Calculated properties

TaFeTe2 in P3m1, spins 120° spiral
functional: r²SCAN+D3(BJ)
net magnetization: 0.00 μB/atom

Au₂AgSb in P4/mmm
functional: PET-MAD-S 1.6 (machine-learned potential)
G_VRH: 6.58 GPa
Young's modulus (Voigt–Reuss–Hill average): 19.30 GPa
elastic stiffness coefficient c11: 89.36 GPa
elastic stiffness coefficient c12: 88.62 GPa
elastic stiffness coefficient c13: 98.32 GPa
elastic stiffness coefficient c33: 150.4 GPa

NbPtAg₃Pd in C2/m
functional: r²SCAN
electronic density of states near the Fermi level (within about 0.4 eV): 0.639 states/eV per atom
E − E(Pm ordering): 10.52 meV atom⁻¹

cubic BaSi₂, +0.75% biaxial strain in the (001) plane
functional: PBEsol
volume per atom: 24.9 Å^3/atom
experimental value: unstrained BaSi2 (P-3m1): volume = 25.20 Å³/atom (diffraction)

Ca₂Al₂S₂Se₃ in P3̄m1
functional: r²SCAN
remark: doubtful: it includes the strain energy of another functional's geometry
ΔE_f: -1.64 eV atom⁻¹

RbKSrCr₂O₈ in R3m
functional: HLE16
remark: doubtful
conduction-band effective mass: 5.04 m_0

CaIrO3-type Fe₂O₃, +2.4% biaxial strain in the (010) plane
functional: r²SCAN
remark: doubtful
strain energy E_s: 11.04 meV atom⁻¹

LaZnHfAs₃ in P2₁/m
functional: r²SCAN
ΔE_f: -1.11 eV atom⁻¹

Ca6SO2Cl6 in P-31m
functional: HSE06+D3(BJ)
calculated E_g (direct): 5.320 eV
hole eff. mass (directional harmonic avg.): 1.188 m_0
G_VRH: 16.78 GPa
Young's modulus (Voigt–Reuss–Hill average): 43.09 GPa
elastic stiffness coefficient c11: 79.47 GPa
elastic stiffness coefficient c12: 29.82 GPa

RuCu₃Ga₅ in I4̄m2
functional: LDA
electronic density of states near the Fermi level (within about 0.2 eV): 0.428 states/eV per atom

MgGa in C2/m
functional: r²SCAN
ΔE_f: -0.10 eV atom⁻¹
experimental value: MgGa (I41/a): formation enthalpy = -21.07 kJ/mol (derived from measured fusion and liquid mixing enthalpies, fusion and mixing calorimetry)

TlBr₂I in P6₃/mmc
functional: rSCAN
remark: doubtful: it includes the strain energy of another functional's geometry
ΔE_f: -0.64 eV atom⁻¹

Ag₂AlGaSe₄ in I4̄, +1.6% biaxial strain in the (001) plane, other dimensions held
functional: r²SCAN
average nearest-neighbor distance: 2.489 Å
d_min(Ga–first shell): 2.441 Å
largest Ga–ligand distance in the first coordination shell: 2.441 Å

AlGaO3 in C2/c, +1.6% biaxial strain in the (001) plane, other dimensions held
functional: SOGGA
hole eff. mass (directional harmonic avg.): 2.028 m_0

C₆H₈I₂N₂Ni in P2/c
functional: r²SCAN+rVV10
remark: doubtful
hole eff. mass (directional harmonic avg.): 3.988 m_0

Y₃Sc₃AsSe₅ in Cm, on the lattice of Y3Sc3AsS5
functional: r²SCAN
average nearest-neighbor distance: 2.653 Å
mean Se-site bond distance (CN = 6): 2.727 Å

Ta4SnC2Se in P-6m2, +3% uniaxial strain along [1-100]
functional: r²SCAN
mean transverse normal strain: -0.805 %

YPd₂Al in P6₃/mmc
functional: HSE06
incompressibility: 108 GPa

Hg₃Cd₅S₇Se in P3m1
functional: B1WC
calculated electronic band gap: 1.10 eV

Sc₄FeSeS₂ in P2/m
functional: LDA
electronic density of states near the Fermi level (within about 0.2 eV): 0.358 states/eV per atom

In₅N₄P in R3m, +2% uniaxial strain along [11-20]
functional: PBEsol
electronic density of states near the Fermi level (within about 0.2 eV): 0.058 states/eV per atom
strain energy E_s: 2.488 meV atom⁻¹
σ (uniaxial, tension positive): 2.335 GPa

rhombohedral WS₂
functional: rev-vdW-DF2
calculated E_g (direct): 1.876 eV
experimental value: smallest direct gap = 2.06 eV (3R, 77 K, A exciton transition energy, exciton binding not added)

Li₂CdSiTe₄ in I4̄2m, -1.5% uniaxial strain along [001]
functional: TM
calculated electronic band gap: 1.50 eV

VGe₂ in P6₂22
functional: MS-PBEl
volume per atom: 14.4 Å^3/atom

C₉H₉ClO₃ in P2₁, at 2 GPa
functional: r²SCAN+D3(BJ)
volumetric strain: -11.15 %

SO2Cl2 in Fdd2
functional: HLE17
remark: doubtful
conduction-band effective mass: 1.77 m_0

CaTiBr₅ in C2/c
functional: HISS
calculated electronic band gap: 3.77 eV

Ag2AsOF5 in Imm2
functional: PBEsol+D3
remark: doubtful
hole eff. mass (directional harmonic avg.): 8.603 m_0

Cd₂Be₂SeTe₃ in P3m1
functional: PBEsol
min. optical phonon freq. at Γ (imag. as negative): 30.24 cm⁻¹

TlCuSnTe₃ in P2₁/m
functional: r²SCAN
electronic density of states near the Fermi level (within about 0.4 eV): 0.203 states/eV per atom

Zn4Te3S in Amm2
functional: HSE06
calculated E_g (direct): 1.571 eV

Hf₆NiGa₂ in P6̄2m
functional: r²SCAN
electronic density of states near the Fermi level (within about 0.2 eV): 0.927 states/eV per atom